{"formula": "Ni2H", "sg": "#166", "case": "under uniaxial strain of -1% in the [0001] direction", "xc": "DFT-PBE", "a [Å]": 2.570, "c-axis length [Å]": 12.44, "ρ [g cm⁻³]": 8.292, "average nearest-neighbor distance [Å]": 1.828, "distance from hydrogen to the closest atom in its first coordination shell [Å]": 1.828, "longest H bond length in the first coordination shell [Å]": 1.828}
{"formula": "B20 NiSi", "sg": "P213", "case": "-1.5% uniaxial strain along [111]", "xc": "DFT-PBE", "remark": "doubtful: the average over energy may be far from the value at the Fermi level itself, and can even change the other way", "electronic DOS in a window of about ±0.2 eV centered on the Fermi energy [states/eV per atom]": 0.339}
{"formula": "Fe2Ni3", "sg": "#166", "xc": "r²SCAN+rVV10", "magnetic moment [μ_B/atom]": 1.51, "experiment": "Fe0.4Ni0.6 (alloy, Fm-3m): saturation moment per atom = 1.5 μB (magnetisation)"}
{"formula": "ScInN2", "sg": "I41/amd", "xc": "DFT-PBE", "remark": "doubtful: it includes the strain energy of another functional's geometry", "E_form [eV/atom]": -0.74}
{"formula": "HfTaNbN3", "sg": "#107", "xc": "DFT-PBEsol", "volume [Å^3/atom]": 10.8}
{"formula": "pyrophanite (MnTiO3)", "sg": "#148", "case": "biaxial ε_∥ = -4.5%, (0001) plane", "xc": "PET-OMat-S (machine-learned potential)", "volume [Å^3/atom]": 10.7, "experiment": "unstrained MnTiO3 (R-3): volume = 10.89 Å³/atom (diffraction)"}
{"formula": "WMo3S8", "sg": "#187", "case": "biaxial ε_∥ = +1%, (0001) plane", "xc": "DFT-PBE", "harmonic mean of the directional hole effective masses [m_e]": 0.652}
{"formula": "YScTi2O7", "sg": "C2", "xc": "SevenNet-l3i5 (machine-learned potential)", "volume [Å^3/atom]": 14.2}
{"formula": "CoAg", "sg": "#164", "xc": "DFT-PBE", "free-carrier plasma energy in the c direction [eV]": 5.705, "product of resistivity and electron mean free path, averaged over directions [10⁻¹⁶ Ω m²]": 9.585, "in-plane ρλ product [10⁻¹⁶ Ω m²]": 8.456, "ρ_0λ along c [10⁻¹⁶ Ω m²]": 13.07}
{"formula": "TaW2Mo3N6", "sg": "P3m1", "xc": "PET-OMAD-S (machine-learned potential)", "remark": "without LO-TO splitting", "maximum zone-center phonon frequency (no LO-TO splitting) [1/cm]": 725}
{"formula": "NiCu", "sg": "#65", "case": "at p = 9 GPa", "xc": "DFT-PBE", "remark": "doubtful", "electronic DOS in a window of about ±0.2 eV centered on the Fermi energy [states/eV per atom]": 0.856}
{"formula": "TiAl2", "sg": "Cmmm", "xc": "DFT-PBEsol", "electronic DOS in a window of about ±0.2 eV centered on the Fermi energy [states/eV per atom]": 0.441}
{"formula": "Pb2BiNbO6", "sg": "#25", "xc": "r²SCAN+rVV10", "a [Å]": 3.925, "length of lattice vector b [Å]": 7.928, "c-axis length [Å]": 5.323, "ρ [g cm⁻³]": 8.143, "average nearest-neighbor distance [Å]": 2.080}
{"formula": "tetragonal ZrOS", "sg": "#129", "case": "+1.5% biaxial strain in (001), no Poisson relaxation", "xc": "DFT-PBEsol", "harmonic mean of the directional hole effective masses [m_e]": 0.469}
{"formula": "Cd6SeSTe4", "sg": "P3", "case": "+2.4% uniaxial strain along [1-100]", "xc": "DFT-PBE", "harmonic mean of the directional hole effective masses [m_e]": 0.160}
{"formula": "GaAl3N4", "sg": "#115", "case": "biaxial ε_∥ = -2.4%, (110) plane", "xc": "DFT-PBEsol", "remark": "doubtful", "harmonic mean of the directional hole effective masses [m_e]": 0.659}
{"formula": "TiAl", "sg": "#187", "xc": "DFT-PBEsol", "remark": "without LO-TO splitting", "maximum zone-center phonon frequency (no LO-TO splitting) [1/cm]": 343}
{"formula": "La2NiSnO6", "sg": "#14", "case": "ferromagnetic", "xc": "vdW-DF-C09", "remark": "doubtful: it includes the strain energy of another functional's geometry", "E_form [eV/atom]": -2.57}
{"formula": "SiO2", "sg": "#46", "case": "biaxial ε_∥ = +0.75%, (100) plane", "xc": "DFT-r2SCAN", "effective mass of electrons [m_e]": 0.61, "experiment": "SiO2 (amorphous): electron mass = 0.5 m_e (film, tunnelling effective mass, thermally grown thin oxide, Fowler-Nordheim tunnelling)"}
{"formula": "InGaSe2", "case": "2D sheet", "xc": "DFT-PBE", "remark": "doubtful", "electron affinity χ [eV]": 4.57}
{"formula": "TiWSi4", "sg": "#22", "case": "biaxial ε_∥ = +1.6%, (001) plane", "xc": "PET-OMAD-S (machine-learned potential)", "elastic strain energy [meV atom⁻¹]": 7.113, "mean in-plane stress (negative in compression) [GPa]": 5.025}
{"formula": "FeSe", "sg": "P63/mmc", "case": "on the lattice of MnSe", "xc": "DFT-PBE", "lowest ω_opt(Γ) (< 0 if imaginary) [1/cm]": 74.60}
{"formula": "TiHf2O6", "sg": "#21", "xc": "SevenNet-l3i5 (machine-learned potential)", "remark": "without LO-TO splitting", "maximum zone-center phonon frequency (no LO-TO splitting) [1/cm]": 960}
{"formula": "ZnGeN2", "sg": "#14", "case": "under uniaxial strain of +1% in the [100] direction", "xc": "DFT-PBE", "volume [Å^3/atom]": 12.4, "experiment": "unstrained ZnGeN2 (Pna21): volume = 11.40 Å³/atom (diffraction)"}